Simulation summary

Au2Zr (I4/mmm) | PBE+D3 | lattice constant a: 3.547 Å | lattice constant c: 8.770 Å [experimental value: a = 3.544, c = 8.732 Å (MoSi2 type)]
NaCl-type sodium iodide | BEEF-vdW | longitudinal speed of sound: 2.84 km/s | transverse speed of sound: 1.64 km/s | Debye temperature: 165 K [experimental value: longitudinal speed of sound = 2.731 km/s (NaCl structure, polycrystal, derived from elastic constants and density, VRH average), transverse speed of sound = 1.518 km/s (NaCl structure, polycrystal, derived from elastic constants and density, VRH average), Debye temperature = 167 K (NaCl structure, 298 K, from elastic constants)]
zinc-blende cadmium telluride | HSE06 | calculated least direct gap: 1.49 eV [experimental value: band gap = 1.5 eV (zinc blende)]
CsLu7Se11 (Cmce) | HSE06+D3 | calculated least direct gap: 2.27 eV
PbVO5SeF (Pbca) | LDA | energy of formation: -1.96 eV per atom
vanadium aluminum carbide MAX phase | RPBE (remark: without LO-TO splitting) | top optical phonon: 682 cm⁻¹
B1 iron(II) oxide | PBE | energy of formation: -0.87 eV per atom [experimental value: formation enthalpy = -64.3 kcal/mol (291 K)]
LBO (lithium triborate) (Pna21) | HSEsol | volume: 8.7 Å³ per atom [experimental value: volume = 8.98 Å³/atom (173 K, diffraction)]
half-Heusler titanium nickel tin | revPBE+D3 | bulk modulus: 140 GPa [experimental value: bulk modulus = 124.9 GPa]
VAlTe2O8 (P21/c) | HSEsol | volume: 12.7 Å³ per atom [experimental value: volume = 13.05 Å³/atom (298 K, diffraction)]
V3BiPb3O12 (Cc) | PBEsol | energy of formation: -1.97 eV per atom
tetragonal trinickel phosphide | AM05 | lattice constant a: 8.823 Å | lattice constant c: 4.318 Å [experimental value: a = 8.95, c = 4.39 Å (Ni3P type)]
C15 Cr2Zr | revTPSS | net moment: 0.00 μB per atom
NH4Cl (P-43m) | r2SCANh | calculated band gap: 6.47 eV
AgPdI3O9 (P-1) | optB86b-vdW | calculated band gap: 1.54 eV
Fe3P (I-4) | revTPSS | lattice constant a: 8.935 Å | lattice constant c: 4.311 Å [experimental value: a = 9.11, c = 4.458 Å (D0_e)]
monticellite (CaMgSiO4) (Pnma) | LDA | energy of formation: -3.30 eV per atom [experimental value: formation enthalpy = -3.3314 eV/atom (monticellite, 298 K)]
rock-salt yttrium monosulfide (Fm-3m) | PBE | elastic constant C33: 229 GPa | elastic constant C44: 22.6 GPa | elastic constant C66: 22.6 GPa [experimental value: C44 = 30 GPa]
Au2Er (I4/mmm) | RPBE | energy of formation: -0.88 eV per atom
CdTl4I6 (P4/mnc) | r2SCAN | energy of formation: -0.76 eV per atom
AlB2-type uranium diboride | r2SCAN+rVV10, corrected for spin-orbit coupling | energy of formation: -0.63 eV per atom [experimental value: formation enthalpy = -161.6 kJ/mol (298 K)]
cerussite (lead carbonate) (Pnma) | r2SCANh | lattice constant a: 6.094 Å | lattice constant b: 5.178 Å | lattice constant c: 8.512 Å [experimental value: a = 5.182, b = 8.495, c = 6.144 Å (aragonite type, single crystal, 300 K, Pmcn setting, single-crystal XRD, on the paper's own axes)]
manganese bismuth telluride (R-3m) | MS2 | isotropic shear modulus: 16.5 GPa | isotropic Young's modulus: 39.8 GPa | isotropic Poisson's ratio: 0.203 | elastic constant C11: 64.4 GPa | elastic constant C12: 18.4 GPa | elastic constant C13: 12.3 GPa
Pd2EuSi2 (I4/mmm) | PBE0 | lattice constant a: 4.266 Å | lattice constant c: 9.884 Å [experimental value: a = 4.242, c = 9.88 Å (295 K, synchrotron powder X-ray diffraction)]
indium fluoride (R-3c) | r2SCAN0 | lattice constant a: 5.431 Å | lattice constant c: 14.372 Å [experimental value: a = 5.419, c = 14.43 Å (VF3 type)]
LuCd4O10B3 (Cm) | vdW-DF-cx | calculated least direct gap: 2.20 eV
cobalt diphosphide (P21/c) | PBE | energy of formation: -0.57 eV per atom
V5Ge3 (I4/mcm) | PBEsol | lattice constant a: 9.467 Å | lattice constant c: 4.778 Å [experimental value: a = 9.566, c = 4.841 Å (polycrystal, powder X-ray diffraction)]
cubic Y2O3 (Ia-3) | RPBE | elastic constant C33: 199 GPa | elastic constant C44: 66.7 GPa | elastic constant C66: 66.7 GPa [experimental value: C44 = 67 GPa (cubic, single crystal, 298 K)]
AuSrSi3 (I4mm) | r2SCANh | Debye temperature: 340 K [experimental value: Debye temperature = 410 K (BaNiSn3 type, polycrystal, calorimetric, specific heat)]
NaVSi2O6 (C2/c) | r2SCAN+U | spin moment of V: 1.52 μB
AuBe5-type ZrNi5 (F-43m) | r2SCAN+D3 | net moment: 0.26 μB per atom